When a sheet of Sn5ZnO6 [Pm] (1 layer) is calculated with HSE06@PBE, the computed smallest direct gap is 3.481 eV. When Al4GaAs5 [Cm] is calculated with HSE06, the computed band gap is 2.04 eV. When zinc aluminate spinel [Fd$\bar{3}$m, no. 227] is calculated with rigid-ion Morse (force field), the highest zone-centre vibration of the computed cell is 959.4 cm⁻¹. We ran PBEsol on the (111) surface of Ca2Si [Fm-3m] (12.4 Å film) and found that its electron affinity is 2.20 eV. Measurements on TiH2 (I4/mmm) find a volume of 7.25 Å³/atom (diffraction). When tetragonal titanium dihydride is calculated with PBEsol, the volume is 7.0 Å³ per atom. When the (110) surface of RuIr [P4/mmm] (11.4 Å film) is calculated with PBEsol, the mean distance to the nearest neighbour is 2.608 Å, the distance between the film's outermost nuclei is 9.349 Å and the shortest distance between two atoms is 2.579 Å. When the neutral point defect $\mathrm{S_{Li}}$ in LiAlS$_{2}$ (lithium aluminum disulfide) [P3m1, no. 156] (36-atom cell, from the pure elements) is calculated with MACE-MPA-0 (machine-learned potential), the formation energy is 4.06 eV. When the (100) surface of PtNiAl2 [Pmn21] (6.2 Å film) is calculated with PBEsol (remark: doubtful: it includes the strain energy of another functional's geometry), the surface energy is 1.86 J/m². We ran r2SCAN+rVV10 on the point defect $\mathrm{Si_{Al}}$ in ScGaAlInO$_{6}$ [R3, no. 146] (1 in 4) and found that its computed widest gap near the Fermi level is 3.597 eV and its computed gap between filled and empty levels is 0.000 eV. We ran PBE on the (100) surface of LaPd2As2 [I4/mmm] (6.5 Å film) and found that its work function is 3.89 eV. When Cd2Zn2PbGeO8 [Pmm2] is calculated with r2SCAN, the highest zone-centre vibration of the computed cell is 725.4 cm⁻¹. When SrZnAlSi$_{2}$ [P3m1, no. 156] is calculated with PBE, the density of states within about 0.2 eV of the Fermi level is 0.372 states/eV per atom, the shear modulus (Hill average) is 25.91 GPa, the Young's modulus (Hill average) is 67.15 GPa, the elastic constant C11 is 97.11 GPa, the elastic constant C12 is 39.99 GPa and the elastic constant C13 is 32.24 GPa. When TiRuO3 [R3c] is calculated with PBE, the electron effective mass is 1.33 electron masses. When Ba3Mg2ZnB3O9F3 [R3, no. 146] is calculated with PBE, the electron effective mass is 0.50 electron masses. We ran RPBE on a (100) slab of AgCoAl [I4mm, no. 107] (5.8 Å film) and found that its density of states within about 0.2 eV of the Fermi level is 1.100 states/eV per atom. We ran LAK on MoAsP [Cm, no. 8] and found that its density of states within about 0.4 eV of the Fermi level is 0.269 states/eV per atom. When a (100) slab of HfSi (hafnium monosilicide) (about 14 Å thick, with Sc for the outermost Hf) is calculated with PBEsol, the density of states within about 0.2 eV of the Fermi level is 0.437 states/eV per atom. We ran PBE+D3(BJ) on a neutral Te interstitial in Hf4SSe6Te [Pm] (24-atom cell) and found that its computed gap between filled and empty levels is 0.000 eV. We ran r2SCAN on Nb$_{2}$Mo$_{2}$Se$_{3}$S$_{3}$ [Pm, no. 6] and found that its density of states within about 0.4 eV of the Fermi level is 0.373 states/eV per atom and its energy of mixing from NbMoSe3 and NbMoS3 in the P21/m structure is 13.01 meV/atom. We ran PBEsol on NiSi2P3 [Imm2] and found that its formation energy is -0.30 eV per atom. We ran r2SCAN on the (111) surface of PdSe2 [Pa-3] (3.6 Å film) and found that its density of states within about 0.2 eV of the Fermi level is 0.981 states/eV per atom. We ran B3LYP on a two-dimensional crystal of ZrSnS$_{4}$ [P2/m, no. 10] (1 layer) and found that its computed band gap is 1.51 eV. We ran r2SCAN on a (11$\bar{2}$0) slab of MoN (molybdenum mononitride) [P6$_{3}$/mmc, no. 194] (4.2 Å film) (remark: doubtful) and found that its density of states within about 0.2 eV of the Fermi level is 0.408 states/eV per atom. We ran SevenNet-0 (machine-learned potential) on Pb$_{6}$ZnSnSe$_{3}$Te$_{5}$ [Amm2, no. 38] and found that its volume is 31.7 Å³ per atom.